First-principles data

formula & space group & case & method & theoretical band-gap energy [eV] & measured \\
\hline
ordered Si₀.₅Sn₀.₅ & Pmm2 & (100)-oriented surface, hydrogen-terminated film, 14.9 Å thick & DFT (LDA) & 0.62 & - \\
ordered Hf₀.₅Ti₀.₅O₂ & P2₁/m & (010)-oriented surface, film thickness 7.3 Å & DFT-PBEsol & 3.43 & Hf0.5Ti0.5O2 (orthorhombic, Pbcn): optical gap 3.42 eV (film, annealed, indirect allowed transition, XPS Hf:Ti 0.38:0.62, optical absorption) \\
Zr₂In₂CN₃ & P4/mmm & - & DFT (LDA) & 0.00 & - \\
ordered In₀.₆Ga₀.₄P & I4̄m2 & - & DFT (r2SCAN) & 1.16 & - \\
YScIn₄Al₂N₈ & Fmm2 & - & DFT (r2SCAN) & 1.09 & - \\
PbSbAsO₆ & P312 & - & r2SCAN+rVV10 & 2.59 & - \\
Mg₂TiSiO₆ & R3 & - & GW (G₀W₀@PBEsol) & 5.70 & - \\
TaNb₂V₃N₆ & P31m & - & DFT (r2SCAN) & 0.00 & - \\
rhombohedral WS₂ & - & two-dimensional (2D) nanosheet, 4 monolayers & PBE0@PBE & 2.17 & WS2 (R3m): optical gap 2.02 eV (film, 1 layer, photoluminescence band centre) \\
GeSc₂S₄ & I4̄m2 & (100)-oriented surface, film thickness 7.8 Å & DFT (r2SCAN) & 0.81 & - \\
Ir₂Al₉ & P2₁/c & (001)-oriented surface, film thickness 8.7 Å & DFT-PBE & 0.00 & - \\
AgGaO₂ & P3m1 & (112̄0)-oriented surface, film thickness 4.6 Å & DFT-PBE & 1.15 & bulk AgGaO2 (β, cristobalite type): band gap 2.18 eV \\
TaNb5O15 & P1 & - & HSE06@PBE & 4.61 & - \\
TaNb3V2C6 & C2/m & (100) surface, 13.8 Å film & vdW-DF-C09 & 0.00 & - \\
ordered Ta₀.₅Nb₀.₅S₂ & - & two-dimensional (2D) nanosheet & DFT-PBE & 0.00 & - \\
ZrSnTe & P4/nmm & - & DFT-PBEsol & 0.00 & - \\
Pd₃PtTe₄ & - & slab model of the (101̄0) surface, approximately 7 Å thick, with S on the outermost Te sites & DFT (LDA) & 0.00 & - \\
Ge₂Bi₃SbTe₈ & Pm & two-dimensional (2D) nanosheet, 2 monolayers & DFT (LDA) & 0.51 & - \\
alpha-PbF₂ & - & (010)-oriented surface, film thickness 9.6 Å & PBE0@PBE & 6.26 & bulk PbF2 (phase not stated): band gap 5.8 eV (300 K) \\
ordered Cd₀.₅Hg₀.₅S₀.₅Se₀.₅ & R3m & (112̄0)-oriented surface, film thickness 6.3 Å & DFT-PBE & 1.39 & - \\
ZrTiCS & R3m & (112̄0)-oriented surface, film thickness 10.0 Å & DFT-PBE & 0.00 & - \\
KNaTe & Pnma & (001)-oriented surface, film thickness 9.2 Å & HSE06@PBE & 2.51 & - \\
GaAlN2 & Pmn21 & (100) surface, 7.9 Å film & HSE06@PBE & 3.37 & - \\
1T-PtS₂ & - & - & HSE06@PBE & 0.61 & band gap 0.7 eV (powder, quoted from Hulliger) \\
BiAs & - & (100) film, about 11 Å thick, with Sb for the outermost As & PBE+D3(BJ) & 0.00 & - \\
CrFeCoZn & F4̄3m & (110)-oriented surface, film thickness 6.1 Å & DFT (LDA) & 0.00 & - \\
C54-TiSi₂ & - & - & vdW-DF-C09 & 0.00 & band gap 0 eV (face-centred orthorhombic, a metal, no gap) \\
ordered InP₀.₆As₀.₄ & I4̄m2 & (100)-oriented surface, film thickness 8.4 Å & hybrid DFT (HSE06) & 1.80 & InP0.6As0.4 (alloy, F-43m): band gap 0.93 eV (film, 4 K, photoluminescence) \\
KYS2 & R-3m & - & AM05 & 2.21 & KYS2 (R-3m): band gap 4.01 eV (doped, band edge in photoluminescence excitation) \\
ZnInAlO₄ & Imma & - & HSE06@PBE & 3.83 & - \\
CuTe & Fm3̄m & (110)-oriented surface, film thickness 9.5 Å & DFT-PBE & 0.00 & - \\
B1 BaTe & - & (110)-oriented surface, film thickness 10.0 Å & DFT-PBE & 1.61 & - \\